First-principles data

Cs2Mn3ZrF12 (No. 166) | PBE+U | V/N 19.4 Å³ per atom
thortveitite-type Mg2As2O7 (C2/m) | r²SCAN | V/N 11.8 Å³ per atom; vs experiment: volume = 11.77 Å³/atom (diffraction)
Al3PAs2 (No. 156), 4 GPa | PBEsol | V/N 21.1 Å³ per atom
Ba2Cu2PSb (P-6m2) | PET-OMAD-S (machine-learned potential) | V/N 25.4 Å³ per atom
Cs2YAsSe (No. 187), uniaxially strained by +1.6% along [11-20] | PBEsol | V/N 42.6 Å³ per atom
CdZn4O5 (Cm), +1.6% biaxial strain in the (001) plane | MACE-MPA-0 (machine-learned potential) | V/N 13.3 Å³ per atom
cubic BaSnO3, uniaxially strained by +1.5% along [110] | rigid-ion Morse (force field) | V/N 14.1 Å³ per atom; vs experiment: unstrained BaSnO3 (Pm-3m): volume = 13.87 Å³/atom (diffraction)
Sn6PAs3 (R-3m), at 2 GPa | r²SCAN | V/N 28.9 Å³ per atom
Sr2PdO3 (No. 71), (100) biaxial strain, ε = -1.5% | PBE | V/N 15.2 Å³ per atom; vs experiment: unstrained Sr2PdO3 (Immm): volume = 15.05 Å³/atom (diffraction)
purple plague (AuAl2), 5 GPa | PBE | V/N 18.1 Å³ per atom; vs experiment: AuAl2 (Fm-3m) at ambient pressure: volume = 18.00 Å³/atom (diffraction)
MgIn2GeO6 (No. 187), 6 GPa | PET-OMAD-S+D3(BJ) (machine-learned potential) | V/N 11.3 Å³ per atom
InGaO3 (No. 155), (10-10) biaxial strain, ε = +3% | PET-OMAD-S (machine-learned potential) | V/N 11.6 Å³ per atom; vs experiment: unstrained InGaO3 (P63/mmc): volume = 11.42 Å³/atom (diffraction)